Simulation summary

When orthorhombic Sn3TiO8 (space group Immm) is calculated with r²SCAN, the frequency of the most intense IR-active phonon is 382 1/cm, the absolute infrared intensity of the most intense band is 3988 km/mol, the sum of IR intensities is 13340 km/mol and the highest polar longitudinal optical phonon frequency is 774 1/cm.
When hexagonal InSc2 (space group P6_3/mmc) is calculated with r²SCAN, the on-site magnetic moment m_In is -0.05 μ_B.
When orthorhombic HgMgTe2 (space group Pmn2_1) is calculated with r2SCAN+rVV10, the calculated Eg^dir (with SOC) is 0.80 eV.
When electrons in the conduction band of 2H-copper scandium oxide (space group P6_3/mmc) is calculated with HSE06+SOC, the 600 K Seebeck coefficient when doped to 1e+18 carriers per cubic centimeter is -685 μV K⁻¹, the 600 K Seebeck coefficient when doped to 1e+19 carriers per cubic centimeter is -488 μV K⁻¹, the 600 K Seebeck coefficient when doped to 1e+20 carriers per cubic centimeter is -295 μV K⁻¹ and the 600 K Seebeck coefficient when doped to 1e+21 carriers per cubic centimeter is -135 μV K⁻¹.
When rhombohedral RhScSr3O6 (space group R-3c) is calculated with r²SCAN, the rms vibrational amplitude of strontium along a single axis at T = 0 K is 0.038 Å, the rms vibrational amplitude of scandium along a single axis at T = 0 K is 0.039 Å, the rms vibrational amplitude of rhodium along a single axis at T = 0 K is 0.029 Å and the rms vibrational amplitude of oxygen along a single axis at T = 0 K is 0.056 Å.
When tetragonal MnCsF4 (space group P4/n) (300 K) is calculated with r2SCAN+U, the third- to second-order force ratio F3/F2 in percent at classical thermal displacements is 21, the percentage of the inverse lifetime of heat-carrying phonons due to four-phonon collisions is 29 and the off-diagonal contribution to lattice thermal conductivity in percent is 39.
When marcasite FeS2 (space group Pnnm) (at 600 K) is calculated with r²SCAN, the phonon thermal conductivity along the a axis is 22 W m⁻¹ K⁻¹, the lattice thermal conductivity along [010] is 24 W m⁻¹ K⁻¹ and the lattice thermal conductivity along the c axis is 34 W m⁻¹ K⁻¹.
When electrons in ZnGa2Te3S (space group P1) is calculated with r2SCAN+SOC, the maximum power factor divided by relaxation time at 300 K with a Seebeck coefficient magnitude of at least 100 μV/K is 2.1 ×10¹⁰ W/(m K² s) and the maximum power factor divided by relaxation time at 600 K with a Seebeck coefficient magnitude of at least 100 μV/K is 19 ×10¹⁰ W/(m K² s).
We ran r²SCAN on triclinic AlBaSi5O2N7 (space group P1) (600 K) and found that its third- to second-order force ratio F3/F2 in percent at classical thermal displacements is 16, its percentage of the inverse lifetime of heat-carrying phonons due to four-phonon collisions is 16 and its off-diagonal contribution to lattice thermal conductivity in percent is 16.
When hole transport in pyrite-type tin dioxide is calculated with r2SCAN+SOC, the 900 K Seebeck coefficient when doped to 1e+18 carriers per cubic centimeter is 898 μV K⁻¹, the 900 K Seebeck coefficient when doped to 1e+19 carriers per cubic centimeter is 703 μV K⁻¹, the 900 K Seebeck coefficient when doped to 1e+20 carriers per cubic centimeter is 505 μV K⁻¹ and the 900 K Seebeck coefficient when doped to 1e+21 carriers per cubic centimeter is 306 μV K⁻¹.
When trigonal In2Mg2Se4S (space group P-3m1) (300 K) is calculated with r2SCAN+rVV10, the phonon frequency below which 50% of the heat is carried is 46 1/cm and the phonon frequency below which 90% of the heat is carried is 79 1/cm.
We ran r²SCAN on parakeldyshite (ZrNa2Si2O7) (space group P-1) and found that its atomic volume is 12 Å³ per atom. As measured, ZrNa2Si2O7 (P-1) has a volume of 12.61 Å³/atom (diffraction).
When monoclinic Ga4SiO8 (space group C2/m) is calculated with r²SCAN, the Fröhlich effective mass for holes is 6.3 m₀ and the Frohlich mass (electron) is 0.32 m₀.
We ran r²SCAN on CaIn2O4 (space group Pnma) and found that its optical permittivity ε_opt is 4.17, its ionic contribution to the dielectric constant is 15.2, its optical index n is 2.04, its refractive index anisotropy (Δn) is 0.043, its reflectance in the transparent region below the gap is 0.117 and its electronic contribution to the polarizability is 10.8 Å³ per formula unit.
We ran r2SCAN+U on trigonal FeMn2Sr3O9 (space group P-3m1) (600 K) and found that its phonon frequency below which 50% of the heat is carried is 90 1/cm and its phonon frequency below which 90% of the heat is carried is 326 1/cm.
We ran r²SCAN on delta-uranium(VI) oxide and found that its scattering efficiency per unit path length and solid angle of the strongest Raman peak is 0 ×10⁻⁹ per cm per sr, its combined scattering efficiency of all Raman-active modes is 0 ×10⁻⁹ per cm per sr and its mean ε∞ is 5.84.